Simulation summary

With HSE, we obtain for PbGe7SeTe7 [Cm, no. 8] (uniaxial strain ∥ [100]: -1.5%) a theoretical minimum direct band gap of 0.694 eV.

With r²SCAN, we obtain for N-Nb2O5 [C2/m] (-2.4% biaxial strain in the (001) plane) (remark: doubtful: the cell isn't fully relaxed) a theoretical minimum direct band gap of 2.734 eV. As measured, unstrained Nb2O5 (orthorhombic T-phase, Pbam) has a band gap of 3.42 eV (powder, UV-vis spectroscopy).

Calculations on Pb2NaYS4 [P2/m, no. 10] (fixed YNaSn2S4 cell) with LDA yield a theoretical minimum direct band gap of 0.999 eV.

With HSE, we obtain for SrCu2O2 [I41/amd] (-1% biaxial strain in the (100) plane) a theoretical minimum direct band gap of 3.233 eV, a mh* (harmonic average over directions) of 0.884 m_e, a strain energy per atom of 1.644 meV/atom and a half-trace of the in-plane stress tensor (compression negative) of -1.796 GPa. In experiments on unstrained SrCu2O2 (tetragonal, I41/amd), the optical gap is 3.3 eV (direct, approximate).

With AM05, we obtain for monoclinic NbAlO4 a theoretical minimum direct band gap of 3.809 eV.

Calculations on Sc3LaAs4Se4 [Pm, no. 6] (fixed LaSc3As4Te4 cell) with M08-SO yield a theoretical minimum direct band gap of 2.615 eV.

Calculations on TiMo3Se2Te6 [P3m1] (-1% biaxial strain in the (0001) plane) with mBEEF (remark: doubtful: the gap is so narrow that the bands may be crossed or inverted) yield a theoretical minimum direct band gap of 0.268 eV.

With GW (G₀W₀@r²SCAN), we obtain for ordered WS0.5Se0.5Te [P3m1, no. 156] a theoretical minimum direct band gap of 1.538 eV.

Calculations on AlSiO3 [P-31m, no. 162] with TASK yield a theoretical minimum direct band gap of 7.218 eV.

With DSH, we obtain for MgAsP [C222] (+0.75% shear strain between [001] and [010]) a theoretical minimum direct band gap of 1.810 eV and a median ħω of optical transitions of 4.880 eV.

With evGW0@r²SCAN, we obtain for Ba3CaHf2O8 [P-3m1] a theoretical minimum direct band gap of 5.649 eV.

With SCAN+rVV10, we obtain for ordered Sr0.5Ca0.5CrO4 [I-4m2, no. 119] a theoretical minimum direct band gap of 2.528 eV.